## Au2Zn3 in Fdd2, (100) surface, 6.9 Å film
GGA-PBEsol results
average DOS within approximately ±0.2 eV of the Fermi level: 0.248 states/eV per atom

## rhombohedral BaCo₃NiO₈ in R-3m, #166, Cu dopant on a Ni site, site fraction 1/4
EV93 results
cell spin magnetic moment: 7.002 μ_B
highest spin magnetic moment among all atomic sites: 0.870 μ_B

## Hf2Zr3Se7Te3 in P1, P substituting for Se (site 4 of 7), 1 in 14
r²SCAN+D3(BJ) results
ΔE_sub: 1.73 eV

## 2H-YCuO2 in P63/mmc, Co substituting for Cu, 1 in 8
HSE results
calculated max. energy gap near EF: 3.004 eV
calculated E_LUMO − E_HOMO: 3.004 eV
cell spin magnetic moment: 2 μ_B
highest spin magnetic moment among all atomic sites: 2.017 μ_B
experiment: undoped YCuO2 (phase not stated): optical gap = 3.5 eV

## BaMn2PAs in I4mm, (100) surface, 7.6 Å film
MACE-MPA-0 (machine-learned potential) results
surface formation energy: 1.07 J/m²

## monoclinic Pb₈Se₃Te₅ in P2/m, #10, neutral Te vacancy defect (site 1 of 3), 32-atom simulation cell, with respect to the elemental phases
r²SCAN results
remark: doubtful
defect formation enthalpy ΔHf: 2.43 eV

## monoclinic Ba₂Ti₆O₁₃ in C2/m, #12, Y dopant on a Ti site (site 3 of 3), site fraction 1/12
r²SCAN+SOC results
average DOS within approximately ±0.4 eV of the Fermi level: 0.297 states/eV per atom

## (100)-oriented monoclinic TaTi₂Si₃ surface in P2/m, #10, film thickness 5.6 Å
HSE results
average DOS within approximately ±0.2 eV of the Fermi level: 0.484 states/eV per atom

## SrCaAg2 in P4/mmm, (110) surface, 5.3 Å film
r²SCAN+D3(BJ)-ATM results
electron work function: 2.56 eV

## tetragonal Ti₂WAgAl₈ in P4mm, #99, Cd dopant on an Al site (next to 8 Al and 4 W), site fraction 1/16
GGA-PBEsol results
remark: doubtful: two programs disagree under PBEsol
cell spin magnetic moment: 0.000 μ_B

## orthorhombic AlBP₂ in Pmn2₁, #31, Ga dopant on an Al site, site fraction 1/8
HISS results
calculated max. energy gap near EF: 1.450 eV
calculated E_LUMO − E_HOMO: 1.450 eV

## tetragonal BaSrMg₂Co₂Ga₄ in P4/mmm, #123
HSE results
average DOS within approximately ±0.4 eV of the Fermi level: 0.485 states/eV per atom

## Ca2BN2Cl in Pnma, (001) surface, 13.4 Å film
r²SCAN results
calculated bandgap: 0.38 eV
experiment: bulk Ca2BN2Cl (Pnma): band gap = 3.99 eV (powder, diffuse reflectance)

## RaPo3 in P4/mbm, (100) surface, 4.1 Å film
HSE results
average nearest-neighbor distance: 3.311 Å
geometric slab thickness excluding atomic radii: 2.977 Å
shortest interatomic distance: 3.200 Å

## (110)-oriented tetragonal Y₄TaN₅ surface in I4, #79, film thickness 5.3 Å
r²SCAN results
average DOS within approximately ±0.2 eV of the Fermi level: 0.508 states/eV per atom

## monoclinic Li₄ZnN₂ in C2/m, #12
GGA-PBEsol results
volume per atom: 10.2 Å3/atom